Computed values

MACE-MPA-0 (machine-learned potential) predicts that trigonal PbCdTeO6 (P312, no. 149) has a stiffness matrix element C44 of 29.86 GPa, a Hill-averaged Poisson ratio of 0.329, an aggregate compressional wave velocity VP of 4.647 km/s, a transverse acoustic velocity vT in polycrystalline form of 2.345 km/s and a Debye temperature from elastic wave velocities of 323.9 K.
HSE06 gives scheelite-type scandium orthovanadate (I41/a, no. 88) (+1% biaxial strain in the (110) plane) a calculated smallest valence-to-conduction band gap at the same k-point of 3.897 eV. In experiments on unstrained ScVO4 (I41/amd), the optical gap is 3.49 eV (77 K, lowest band of the luminescence excitation spectrum).
GFN1-xTB (tight binding) gives ZrMoS4 (Pm) (+3% biaxial strain in the (001) plane, other dimensions held) (remark: doubtful: it relaxed to a cell whose proportions differ from the given one's by over 8%) an E_strained − E_unstrained of 18.43 meV atom⁻¹ and an average in-plane normal stress (+ tensile, − compressive) of 4.762 GPa.
PBEsol gives tetragonal Al4NSb3 (I-42m, no. 121) (+1.5% uniaxial strain along [110]) a lowest q = 0 optical phonon frequency ν_opt (minus sign if imaginary) of 75.85 1/cm.
HISS gives orthorhombic ordered KLi2As0.5Sb0.5 (Pmm2, no. 25) an electron effective mass m* of 0.28 mₑ.
PBEsol predicts that cubic InAgCdCa (F-43m, no. 216) (remark: without LO-TO splitting) has a maximum zone-center phonon frequency (no LO-TO splitting) of 195 1/cm.
HSE06 predicts that tetragonal CoFe2Si (I-4m2, no. 119) has a calculated bandgap of 0.00 eV.
PBEsol predicts that rhombohedral TlBiF6 (R-3, no. 148) (-1.2% biaxial strain in the (10-10) plane) has an E_strained − E_unstrained of 0.482 meV atom⁻¹ and an average in-plane normal stress (+ tensile, − compressive) of -0.326 GPa.
HSE06 predicts that La2Ir3Ga (R-3m) has a DOS near EF (about ±0.2 eV) of 0.311 states/eV per atom.
PET-OMAD-S (machine-learned potential) gives tetragonal Al3AsSb2 (P-4m2, no. 115) a lowest q = 0 optical phonon frequency ν_opt (minus sign if imaginary) of 48.28 1/cm, a κl,avg (300 K) of 25.72 W/m-K, a phonon thermal conductivity perpendicular to the c-axis at room temperature of 28.38 W/m-K, a lattice contribution to the c-axis thermal conductivity at room temperature of 20.42 W/m-K and an average lattice thermal conductivity of the isotopically pure crystal at room temperature of 26.11 W/m-K.
GAM predicts that tetragonal IrTi has a lowest q = 0 optical phonon frequency ν_opt (minus sign if imaginary) of 228.9 1/cm.
PET-OMat-S+D3(BJ) (machine-learned potential) predicts that orthorhombic Y3Sc4N7 (Immm, no. 71) has a cell volume per atom of 12.6 Å³ per atom.
SevenNet-l3i5 (machine-learned potential) predicts that CrCo2 (P63/mmc) has a lowest q = 0 optical phonon frequency ν_opt (minus sign if imaginary) of 54.94 1/cm.
TM predicts that CuTiGe (I4/mmm) has a DOS near EF (about ±0.2 eV) of 0.359 states/eV per atom.
HSE06 gives rhombohedral AuCs2Br (R-3m, no. 166) a calculated smallest valence-to-conduction band gap at the same k-point of 3.730 eV.
PBEsol gives orthorhombic Ga3YN4 (Pmm2, no. 25) (remark: doubtful: two programs disagree under PBEsol) an average high-frequency dielectric constant of 6.763 and a direction-averaged n(0) of 2.601.
PBE0 gives zinc-blende CdSe (F-43m) (+2% biaxial strain in the (110) plane) a calculated bandgap of 1.71 eV. Measurements on unstrained CdSe (sphalerite, F-43m) find a band gap of 1.7 eV (300 K, direct).
TM gives trigonal ordered Ti0.25Zr0.75S0.25Se1.75 (P3m1, no. 156) (remark: doubtful: it includes the strain energy of another functional's geometry) a formation energy of -1.36 eV/atom.
PBEsol gives tetragonal InZrLu2 (P4/mmm, no. 123) a formation energy of -0.23 eV/atom.
AM05 predicts that Y3ZnAl2 (P4/mmm) (on the lattice of Sc3ZnAl2) has a DOS near EF (about ±0.2 eV) of 0.476 states/eV per atom.
LDA gives tetragonal BaMoO4 (barium molybdate(VI)) (I41/amd, no. 141) a calculated smallest valence-to-conduction band gap at the same k-point of 4.016 eV. In experiments on BaMoO4 (scheelite, I41/a), the optical gap is 4.47 eV (powder, ball-milled 30 min at 850 rpm, crystallite size 27 nm, UV-Vis absorption).
rVV10 gives HfPt2S5Se (P3m1) an electron effective mass m* of 0.48 mₑ.
PBEsol predicts that trigonal Hf6O (P-31m, no. 162) (remark: without LO-TO splitting) has a maximum zone-center phonon frequency (no LO-TO splitting) of 425 1/cm.
PET-OMat-S (machine-learned potential) predicts that trigonal V2TaSiC4 (P3m1, no. 156) (+2% biaxial strain in the (10-10) plane, other dimensions held) has a lowest q = 0 optical phonon frequency ν_opt (minus sign if imaginary) of 68.39 1/cm.
PET-OMat-S (machine-learned potential) gives hexagonal BaKAs (P63/mmc, no. 194) a stiffness matrix element C44 of 19.96 GPa, a Hill-averaged Poisson ratio of 0.271, an aggregate compressional wave velocity VP of 3.272 km/s, a transverse acoustic velocity vT in polycrystalline form of 1.834 km/s and a Debye temperature from elastic wave velocities of 186.8 K.
r2SCAN predicts that monoclinic Mg3BeSeTeS2 (Cm, no. 8) (-0.8% uniaxial strain along [010]) has a first-shell Te bond distance (max.) of 2.791 angstrom and an average transverse strain of 0.249 %.
optB88-vdW gives ZrTe (P4/nmm) a cell volume per atom of 26.4 Å³ per atom. Measurements on ZrTe (P-6m2) find a volume of 23.63 Å³/atom (diffraction).
PET-MAD-S 1.6 (machine-learned potential) predicts that PbLaS2F (P4/nmm) (remark: doubtful: the cell is unstable against strain in DFT) has a B0 of 55 GPa.
PET-OMat-S (machine-learned potential) gives rhombohedral ordered In0.4Al0.6P0.8Sb0.2 (R3m, no. 160) (+1% biaxial strain in the (11-20) plane) a cell volume per atom of 25.1 Å³ per atom.
GW (G0W0@r2SCAN) gives orthorhombic AlBP2 (Pmn21, no. 31) (+2.4% uniaxial strain along [001]) a calculated smallest valence-to-conduction band gap at the same k-point of 1.650 eV.
r2SCAN+rVV10+SOC predicts that orthorhombic SnZn2Sc2 (Cmmm, no. 65) has a DOS near EF (about ±0.2 eV) of 0.794 states/eV per atom.
PBEsol predicts that tetragonal IrCa2H5 (I4mm, no. 107) has a Debye temperature from elastic wave velocities of 405.6 K.